{"compound": "InGaAlP3", "space_group": "No. 9", "system": "(0 1 0)-oriented surface, film thickness 5.9 Å", "method": "LDA", "E_vac − E_CBM [eV]": 4.85}
{"compound": "fcc nickel", "method": "EAM (force field)", "incompressibility [GPa]": 181, "measured": "bulk modulus = 177.3 GPa (soft)"}
{"compound": "magnesium aluminate (MgAl2O4)", "space_group": "No. 63", "system": "W_Al defect, substituted fraction x = 1/12", "method": "HSE06", "calculated largest spacing between adjacent energy levels near the Fermi level [eV]": 2.917, "calculated occupied-unoccupied gap [eV]": 2.747, "total spin moment ms of the cell [μB]": 3, "largest local spin magnetic moment μ_spin [μB]": 1.612}
{"compound": "YScGa", "space_group": "No. 129", "system": "(1 0 0)-oriented surface, film thickness 10.6 Å", "method": "r²SCAN+D3(BJ)+SOC", "E_vac − EF [eV]": 2.98}
{"compound": "LaAuGe", "system": "(11-20) film, about 9 Å thick (on the ordered crystal's own axes)", "method": "PBEsol", "unit-cell parameter a [Å]": 4.116, "b-axis lattice constant [Å]": 7.658, "average nearest-neighbor distance ⟨dNN⟩ [Å]": 2.718, "thickness t measured between outermost atomic centres [Å]": 7.057}
{"compound": "NbCoCuIn", "space_group": "No. 216", "system": "(1 1 0)-oriented surface, film thickness 8.7 Å", "method": "SCAN+rVV10", "E_vac − EF [eV]": 4.58}
{"compound": "xenotime-type scandium arsenate", "system": "(1 1 0)-oriented surface, film thickness 4.8 Å", "method": "r²SCAN", "E_vac − E_CBM [eV]": 4.24}
{"compound": "InAlSe2", "space_group": "No. 15", "method": "PBEsol", "GH [GPa]": 13.33, "VRH-averaged elastic modulus E [GPa]": 33.16, "polycrystalline Poisson's ratio ν (Hill average)": 0.243, "polycrystalline longitudinal sound velocity [km s⁻¹]": 2.812, "polycrystalline transverse sound velocity [km s⁻¹]": 1.637, "elastic Debye temperature θD [K]": 184.9}
{"compound": "BaNb4O6", "space_group": "No. 65", "system": "Sb_Nb defect (5-fold site), substituted fraction x = 1/12", "method": "HSE06", "D(E) averaged from about 0.4 eV below to about 0.4 eV above EF [states/eV per atom]": 0.163}
{"compound": "SrZnO2", "space_group": "Pnma", "method": "HLE16", "calculated lowest direct band-gap energy E_dir [eV]": 3.694, "measured": "SrZnO2 (Pnma): band gap = 3.95 eV (nanostructure, optical absorption edge)"}
{"compound": "KBe2BO3F2", "space_group": "No. 155", "system": "Ba_K defect, substituted fraction x = 1/4", "method": "r²SCAN", "substitution energy [eV]": 1.05}
{"compound": "Sr2ZnPBi", "space_group": "No. 11", "system": "(0 1 0)-oriented surface, film thickness 6.7 Å", "method": "PBEsol+D3(BJ)", "calculated bandgap energy [eV]": 0.68}
{"compound": "BaSbAsO6", "space_group": "P312", "system": "(11-20) surface, 10.3 Å film", "method": "MACE-MPA-0 (machine-learned potential)", "surface formation energy [J/m2]": 0.73}
{"compound": "Ti2Pt3Zn", "space_group": "C2/m", "system": "(100) surface, 4.1 Å film", "method": "SOGGA", "remark": "doubtful: it includes the strain energy of another functional's geometry", "surface formation energy [J/m2]": 2.16}
{"compound": "Co3Zn", "space_group": "P-6m2", "system": "(11-20) surface, 3.8 Å film", "method": "PET-OMat-S (machine-learned potential)", "surface formation energy [J/m2]": 2.02}
{"compound": "IrCo5Al6", "space_group": "No. 65", "system": "(0 1 0)-oriented surface, film thickness 18.2 Å", "method": "r²SCAN", "E_vac − EF [eV]": 4.93}
{"compound": "Hf2GeAs3", "space_group": "No. 115", "method": "vdW-DF3-opt1", "D(E) averaged from about 0.4 eV below to about 0.4 eV above EF [states/eV per atom]": 0.317}
{"compound": "Zr2TiSe3Te3", "space_group": "No. 8", "method": "rVV10", "incompressibility [GPa]": 31}
{"compound": "Y2Co3Rh", "space_group": "No. 166", "method": "SOGGA11", "remark": "not the ground state", "calculated bandgap energy [eV]": 0.00}
{"compound": "Ir2Sn3", "space_group": "No. 15", "method": "PBEsol", "volume per atom [Å³/atom]": 21.3}
{"compound": "SnGeS2Se2", "space_group": "No. 8", "method": "LDA", "remark": "doubtful: differences from other cells or methods may come from unequal k-meshes, smearings or other settings", "direction-averaged hole mass mh (harmonic mean) [m₀]": 0.534}
{"compound": "Pb3SnSe3Te", "space_group": "No. 38", "system": "neutral V_Pb defect (next to 5 Se and 1 Te), 32-atom supercell, referenced to the pure elements", "method": "rev-vdW-DF2", "remark": "doubtful: it includes the strain energy of another functional's geometry", "ΔEf [eV]": 2.04}
{"compound": "V3Pt4Ni", "space_group": "No. 47", "method": "HSE06", "D(E) averaged from about 0.4 eV below to about 0.4 eV above EF [states/eV per atom]": 0.640}
{"compound": "Ti3Co2Cu3", "space_group": "No. 189", "system": "(10-10)-oriented surface, film thickness 16.8 Å", "method": "PBEsol", "surface formation energy [J/m2]": 2.70}
{"compound": "Bi2Se3", "space_group": "P21/m", "system": "(100) surface, 14.4 Å film", "method": "WC", "remark": "doubtful: it includes the strain energy of another functional's geometry", "surface formation energy [J/m2]": 0.13}
{"compound": "YNb2Fe2", "space_group": "No. 139", "system": "neutral N_i defect, 25-atom simulation cell", "method": "HSE06", "D(E) averaged from about 0.4 eV below to about 0.4 eV above EF [states/eV per atom]": 0.514}
{"compound": "Au2AgIn", "space_group": "No. 119", "system": "(1 0 0)-oriented surface, film thickness 6.1 Å", "method": "PET-OMAD-S (machine-learned potential)", "surface formation energy [J/m2]": 1.02}
{"compound": "WMo3Se6Te2", "space_group": "No. 6", "method": "rVV10", "calculated largest spacing between adjacent energy levels near the Fermi level [eV]": 0.740, "calculated occupied-unoccupied gap [eV]": 0.740}
{"compound": "Cd6S2Se3Te", "space_group": "No. 156", "system": "Mg_Cd defect (site 3 of 6), substituted fraction x = 1/24", "method": "PBEsol", "unit-cell parameter a [Å]": 4.277, "cell length c [Å]": 21.05, "mean distance between the dopant and its 4 nearest neighbours [Å]": 2.577, "change in average atomic volume [%]": -0.289}
{"compound": "IrRuNi6Ge2Si6", "space_group": "No. 146", "method": "SevenNet-l3i5 (machine-learned potential)", "incompressibility [GPa]": 154}
{"compound": "Ba6PdAg5", "space_group": "No. 12", "method": "r²SCAN", "unit-cell parameter a [Å]": 5.702, "b-axis lattice constant [Å]": 17.06, "cell length c [Å]": 8.139}
{"compound": "Sb2SeTe2", "system": "neutral Te_Sb defect (next to 2 Se and 4 Te) in a sheet, 20-atom supercell, referenced to the pure elements", "method": "LDA", "remark": "doubtful: it includes the strain energy of another functional's geometry", "ΔEf [eV]": 1.01}